Simulation summary

At the rev-vdW-DF2 level, ordered BaZr0.5Ti0.5O3 in #225 (-1.5% uniaxial strain along [110], other dimensions held) (remark: doubtful) shows a hole effective mass (harmonic mean over directions) of 1.140 m₀.

At the HSE06@PBE level, ordered AlSb0.5As0.5 in #160 shows a calculated band-gap energy of 0.96 eV.

According to PBE, Mn1 O8 Pd6 in #225 has a net magnetic moment μ of 0.19 μB/atom.

At the PBEsol level, rutile-type silicon(IV) oxide (at 8 GPa) (remark: without LO-TO splitting) shows an ω_max(Γ) of 959 cm⁻¹. Experimentally, SiO2 (P42/mnm) at ambient pressure has a highest zone-centre phonon of 966.2 cm⁻¹ (Raman).

At the LDA level, a two-dimensional (2D) nanosheet of ordered Ge0.5Sn0.5Se2 (+1.6% biaxial strain in its plane) shows a hole effective mass (harmonic mean over directions) of 0.380 m₀.

According to r²SCAN, PdHfO3 in R-3 (+1% uniaxial strain along [0001]) has a N(E) within ~0.2 eV of E_F of 1.050 states/eV per atom, a strain energy of 0.469 meV atom⁻¹ and a tension-positive uniaxial stress of 1.259 GPa.

At the WC level, Au1 Lu1 Sn1 in #186 (at 3 GPa) shows a cell volume per atom of 21.6 Å3/atom. In experiments on Au1 Lu1 Sn1 (F-43m) at ambient pressure, the volume is 23.58 Å³/atom (diffraction).

At the PBEsol level, Ge5 Si9 in #160 shows a hole effective mass (harmonic mean over directions) of 0.145 m₀.